{"formula": "RuNiAl", "sg": "Cmcm", "xc": "MACE-MPA-0 (machine-learned potential)", "arithmetic mean of the Voigt and Reuss shear moduli [GPa]": 57.99, "Young's modulus (Voigt–Reuss–Hill average) [GPa]": 156.9, "Poisson's ratio (Voigt–Reuss–Hill average)": 0.353, "polycrystalline longitudinal elastic wave velocity vl [km/s]": 5.649, "vt (polycrystal) [km/s]": 2.692, "ΘD (elastic) [K]": 384.2}
{"formula": "β-MoB", "case": "+1.6% uniaxial strain along [010], other dimensions held", "xc": "PET-MAD-S 1.6 (machine-learned potential)", "strain-induced change in total energy [meV per atom]": 3.225, "stress along the uniaxial loading direction (positive for tension) [GPa]": 6.056}
{"formula": "Fe2CoPd", "sg": "P-6m2", "xc": "DFT-PBEsol", "average volume per atom [Å^3/atom]": 12.1}
{"formula": "MgHgZn3Se5", "sg": "Imm2", "xc": "DFT-HSE06", "a [angstrom]": 4.119, "length of lattice vector b [angstrom]": 4.118, "lattice parameter c [angstrom]": 29.39, "volumetric mass density [g/cm^3]": 5.436, "average nearest-neighbor distance ⟨dNN⟩ [angstrom]": 2.505}
{"formula": "scheelite-type YVO4", "sg": "I41/a", "case": "+2.4% biaxial strain in the (100) plane", "xc": "DFT (LDA)", "calculated bandgap energy [eV]": 2.76, "experiment": "unstrained YVO4 (I41/amd): band gap 3.7 eV (host lattice of activated phosphor)"}
{"formula": "brookite TiO2", "sg": "Pbca", "xc": "DFT (LDA)", "me* [mₑ]": 1.21, "experiment": "TiO2 (anatase, I41/amd): electron mass 1 m_e (smallest effective mass, slightly oxygen-deficient)"}
{"formula": "Ag7Al", "sg": "I4/mmm", "xc": "GFN1-xTB (tight binding)", "frequency of the lowest Γ-point optical mode (negative values denote imaginary frequencies) [cm^-1]": 63.62}
{"formula": "Mg2HfBiO6", "sg": "R3", "case": "+2.4% biaxial strain in the (0001) plane", "xc": "TASK", "density of states within about 0.2 eV of the Fermi energy [states/eV per atom]": 0.484}
{"formula": "Cr3Si-type Mo3Si", "case": "-4.5% uniaxial strain along [001], other dimensions held", "xc": "DFT (LDA)", "calculated bandgap energy [eV]": 0.00, "experiment": "unstrained Mo3Si (Pm-3n): band gap 0 eV (a metal, no gap)"}
{"formula": "Fe5GaCd2", "sg": "P4/mmm", "case": "on the lattice of Fe5GaAl2", "xc": "DFT-PBEsol", "magnetization M [μB per atom]": 1.10}
{"formula": "FeMg6Ge2", "sg": "P-62m", "case": "-4.5% biaxial strain in the (11-20) plane, other dimensions held", "xc": "DFT-HSE06", "calculated bandgap energy [eV]": 0.00}
{"formula": "CsMg3CdAs3", "sg": "Pmm2", "xc": "MACE-MPA-0 (machine-learned potential)", "bulk modulus B0 [GPa]": 23}
{"formula": "TaRh2Al5", "sg": "I4/mmm", "case": "at 6 GPa", "xc": "DFT-r2SCAN", "calculated bandgap energy [eV]": 0.00}
{"formula": "TlPdF3", "sg": "Pm-3m", "xc": "BLYP", "heat of formation [eV per atom]": -1.57}
{"formula": "LaCuOS", "sg": "P4/nmm", "case": "on the lattice of LaCuOSe", "xc": "DFT-PBEsol", "hole effective mass mh* harmonically averaged over directions [mₑ]": 0.788}
{"formula": "Al3GaBP5", "sg": "Cm", "case": "+2% uniaxial strain along [001]", "xc": "GFN1-xTB (tight binding)", "strain-induced change in total energy [meV per atom]": 2.055, "stress along the uniaxial loading direction (positive for tension) [GPa]": 1.719}
{"formula": "F", "sg": "Cmce", "case": "at 6 GPa", "xc": "HSE06+D3", "calculated bandgap energy [eV]": 6.20}
{"formula": "CaBiSe2Br", "sg": "C2/m", "case": "+0.75% biaxial strain in the (001) plane", "xc": "DFT-r2SCAN", "me* [mₑ]": 0.32}
{"formula": "CsLiCdSe2", "sg": "P2/c", "xc": "DFT-HSE06", "calculated bandgap energy [eV]": 2.86}
{"formula": "Zr6SiP2", "sg": "P-62m", "xc": "r²SCAN+D3(BJ)+SOC", "density of states within about 0.2 eV of the Fermi energy [states/eV per atom]": 0.291}
{"formula": "K5AuP2", "sg": "R-3m", "xc": "DFT-PBEsol", "remark": "doubtful", "hole effective mass mh* harmonically averaged over directions [mₑ]": 2.195}
{"formula": "Li3PrBi2", "sg": "P-3m1", "xc": "DFT-PBEsol", "magnetization M [μB per atom]": 0.34}
{"formula": "TlGaCl6", "sg": "C2", "xc": "DFT-r2SCAN", "remark": "doubtful", "hole effective mass mh* harmonically averaged over directions [mₑ]": 2.048}
{"formula": "Hf6AlGaN2", "sg": "Amm2", "xc": "DFT-r2SCAN", "density of states within about 0.2 eV of the Fermi energy [states/eV per atom]": 0.449}